DFT results

hexagonal SnTi₃, uniaxial [0001] strain of +1.5%, laterally clamped; LDA (remark: doubtful: the average over energy may be far from the value at the Fermi level itself, and can even change the other way); electronic density of states near the Fermi level (within about 0.2 eV) 1.164 states/eV per atom
BiBr₆CsSn in P3̄1c; r²SCAN; enthalpy of formation -1.2 eV atom⁻¹
Al₂HfN₄Zr in R3m; GGA-PBEsol; volume per atom 10 Å3/atom
S in C2/c, +0.75% biaxial strain in the (100) plane; r2SCAN+D3(BJ); directional harmonic mean hole mass ⟨1/m_h*⟩⁻¹ 1.805 m₀; ΔE vs. the undeformed cell 0.049 meV atom⁻¹; mean in-plane stress σ_∥ (positive = tensile) 0.087 GPa
Ga₅InP₂Sb₄ in P3m1, +1.5% biaxial strain parallel to (0001); SOGGA; ΔE vs. the undeformed cell 4.256 meV atom⁻¹; mean in-plane stress σ_∥ (positive = tensile) 1.791 GPa
BaO₈Se₂Sr in P3̄m1, in the unit cell of BaSrS₂O₈; r²SCAN; computed smallest valence-to-conduction band gap at the same k-point 4.724 eV
ReW2S2Se4 in P3m1, on the lattice of ReTi2S2Se4; TASK; computed VBM–CBM gap 0.0 eV
MgO₃Zn₂ in P3m1, -1.2% strain applied along the [112̄0] axis; DSH; computed smallest valence-to-conduction band gap at the same k-point 4.431 eV; vs measured: MgO3Zn2 (alloy, P63mc): band gap 3.99 eV (film, optical transmission)
1T-PdS₂; r2SCAN+D3(BJ); enthalpy of formation -0.3 eV atom⁻¹; vs measured: PdS2 (Pbca): formation enthalpy -81.2 kJ/mol (298 K)
PtRuNi2Al4 in Amm2; r²SCAN; enthalpy of formation -0.8 eV atom⁻¹
Co₅Ir₂Pt₃ in P3m1, under biaxial strain of +2.25% in the (0001) plane, other dimensions fixed; PET-OMat-S (machine-learned potential); ΔE vs. the undeformed cell 22.27 meV atom⁻¹; mean in-plane stress σ_∥ (positive = tensile) 11.09 GPa
CCaRu in P4/nmm, pressure: 6 GPa; AM05; volume per atom 17 Å3/atom